Computed values

We ran rev-vdW-DF2 on Ta2WMoSe8 in P-6m2 and found that its density of states within about 0.4 eV of the Fermi level is 0.381 states/eV per atom.
We ran PBEsol+SOC on Ba3Ta2CrO9 in P-3m1 and found that its calculated band gap is 0.00 eV.
We ran LDA on BaSrCu3O5 in C2/m, #12 (C2/m order with 100% unlike pairs) (remark: doubtful: it includes the strain energy of another functional's geometry) and found that its energy relative to the Amm2 order is 1.083 meV/atom.
When Ag2MnGaSe4 in Fmm2, #42 is calculated with GGA-PBEsol, the density is 5.665 g/cm³ and the mean distance to the nearest neighbour is 2.465 Å.
When Nb3Co8Pt in P3m1, #156 is calculated with PET-OMat-S (machine-learned potential), the volume is 12.6 Å³/atom.
We ran GGA-PBEsol on Hf4CO in Cmmm and found that its formation energy is -1.25 eV/atom.
When H4CoO2F2 in C2/m, #12 is calculated with r2SCAN+SOC, the calculated band gap is 1.56 eV.
When AsOF in P21, #4 (+1% biaxial strain in the (010) plane, other dimensions held) is calculated with PBEsol+D3(BJ), the hole mass (harmonic mean over directions) is 1.889 m_e.
We ran r2SCAN+rVV10 on SiC2O4 in C2/c, #15 (remark: doubtful) and found that its electron effective mass is 3.12 m_e.
When FeIrAs in P-62m, #189 is calculated with rSCAN, the density of states within about 0.2 eV of the Fermi level is 0.550 states/eV per atom, the spin polarisation near the Fermi level is -27.17 % and the largest spin moment on one atom is 2.996 μB.
We ran MACE-MPA-0 (machine-learned potential) on Nb3Ru5Ir4 in Pmmm, #47 (on the lattice of Nb3Ru5Co4) and found that its bulk modulus is 490 GPa.
We ran WC on AlMn in P4/mmm, #123 (remark: not the ground state) and found that its density of states within about 0.4 eV of the Fermi level is 1.366 states/eV per atom and its largest spin moment on one atom is 1.574 μB. Experiment gives AlMn (τ, P4/mmm) an ordered moment of 1.94 μB (for Mn).
We ran rMS-RPBEl on ordered Ta0.5Nb0.5Au4Ag in P4/mmm, #123 (+1.5% uniaxial strain along [001], other dimensions held) and found that its density of states within about 0.4 eV of the Fermi level is 0.461 states/eV per atom.
When Zr8In4Zn3Ga in I4/mmm is calculated with r²SCAN, the volume is 20.1 Å³/atom.
We ran r²SCAN on ordered Ta0.5Nb0.5Pd3 in P-6m2, #187 (+2% biaxial strain in the (11-20) plane, other dimensions held) (remark: doubtful) and found that its energy relative to the unstrained cell is 18.05 meV/atom.
When ordered InP0.5As0.5 in P-4m2, #115 is calculated with r²SCAN, the volume is 27.1 Å³/atom.
When Ni2AuIn in P4/mmm, #123 (+1.5% biaxial strain in the (100) plane, other dimensions held) is calculated with TASK, the density of states within about 0.2 eV of the Fermi level is 0.276 states/eV per atom and the mean Fermi velocity is 4.367 10⁵ m/s.
When TaWMo4CuIr in Pmm2 is calculated with GGA-PBEsol, the density of states within about 0.2 eV of the Fermi level is 1.131 states/eV per atom.
When Lu3S4 in C2/m, #12 is calculated with r²SCAN, the density is 6.888 g/cm³, the mean distance to the nearest neighbour is 2.653 Å, the lattice constant a is 12.62 Å, the lattice constant b is 3.823 Å, the lattice constant c is 6.658 Å and the β of the conventional cell is 101.4 °.
We ran GGA-PBEsol on Sr2CdH6 in P-3m1 (on the lattice of Sr2MgH6) and found that its elastic constant C13 is 35.00 GPa, its elastic constant C33 is 111.7 GPa, its elastic constant C44 is 46.15 GPa, its Poisson's ratio (Hill average) is 0.225, its longitudinal speed of sound in a polycrystal is 4.903 km/s and its transverse speed of sound in a polycrystal is 2.922 km/s.
When BaSe2Te in P-421m is calculated with GGA-PBEsol (remark: doubtful), the electron effective mass is 0.32 m_e.
We ran r²SCAN on KZnCoH6 in P312, #149 (on the lattice of RbZnCoH6) and found that its bulk modulus is 32 GPa.
We ran r²SCAN on In3Ga2Sb5 in C2/m and found that its density of states within about 0.2 eV of the Fermi level is 0.569 states/eV per atom.
When monoclinic Nb6C5 in C2/m, #12 is calculated with GGA-PBEsol, the volume is 12.0 Å³/atom. Experiment gives it a volume of 12.00 Å³/atom (diffraction).
When RhAg3Cu4 in P2/m, #10 (+1.6% biaxial strain in the (001) plane) is calculated with r²SCAN, the lattice constant a is 4.788 Å, the lattice constant b is 2.748 Å, the lattice constant c is 8.816 Å, the density is 9.888 g/cm³, the mean distance to the nearest neighbour is 2.633 Å and the shortest distance from Ag to its first shell of neighbours is 2.610 Å.
We ran GGA-PBEsol on Ga2S3 in Cm (+0.8% uniaxial strain along [001]) (remark: doubtful) and found that its hole mass (harmonic mean over directions) is 1.044 m_e.
When TiRuNiSi3 in Pm, #6 is calculated with HSE06, the volume is 12.9 Å³/atom.
When Co2Pd2Ni3 in Cm (+4.5% shear strain between [010] and [100]) is calculated with PBEsol+DMFT, the largest lasting moment of a d shell in the paramagnet is 1.589 μB and the largest instantaneous moment of a d shell is 1.872 μB.
We ran optB88-vdW on Ni5Cu7 in Cmmm, #65 (remark: doubtful: it includes the strain energy of another functional's geometry) and found that its formation energy is 0.03 eV/atom.
When MoCu3 in Fm-3m, #225 is calculated with LDA, the density of states within about 0.2 eV of the Fermi level is 0.776 states/eV per atom and the mean Fermi velocity is 2.558 10⁵ m/s.
When Ba2MgS2Br2 in I4/mmm, #139 (+1.2% biaxial strain in the (001) plane) is calculated with WC, the energy relative to the unstrained cell is 2.342 meV/atom and the mean in-plane stress, positive in tension is 1.068 GPa.
We ran PET-MAD-S 1.6 (machine-learned potential) on YSi2 in Fm-3m, #225 and found that its energy relative to the I41/amd structure is 819.6 meV/atom.